Simulation summary

Calculations on Na3BrF2 (P-3m1) with r2SCAN yield a theoretical Eg (direct) of 3.286 eV.

Calculations on ordered AlP0.75As0.25 (P-4m2) (+2% biaxial (001) strain at constant perpendicular cell length) with LDA (VWN) yield a theoretical Eg (direct) of 1.375 eV.

With HSE06+D3, we obtain for bismuth sulfochloride (BiSCl) (P2_1/m) a theoretical Eg (direct) of 2.691 eV. Measurements on BiSCl (Pnma) find a band gap of 1.89 eV (experimental value quoted from Springer Materials).

Calculations on CuAlCl4 (I-4) with DSH yield a theoretical Eg (direct) of 7.415 eV. In experiments on CuAlCl4 (P-42c), the optical gap is 4.3 eV (powder, diffuse reflectance edge).

Calculations on ordered Cd0.75Hg0.25S0.5Te0.5 (R3m) with M08-SO yield a theoretical Eg (direct) of 1.935 eV.

With LAK, we obtain for hafnium oxide (HfO2) (Pca2_1) (under uniaxial strain of -0.5% in the [100] direction) a theoretical Eg (direct) of 5.311 eV. When unstrained HfO2 (phase not stated) is measured, the smallest direct gap is 5.9 eV.

With WC, we obtain for β-cristobalite silica (I-42d) a theoretical Eg (direct) of 5.878 eV. As measured, SiO2 (P42/mnm) has an optical gap of 8.75 eV (single crystal, 290 K, optical absorption threshold).

Calculations on strontium hafnate (SrHfO3) (Cmcm) with DD-r2SCANH+SOC yield a theoretical Eg (direct) of 5.907 eV. As measured, SrHfO3 (Pnma) has a band gap of 6.1 eV (film, spectroscopic ellipsometry).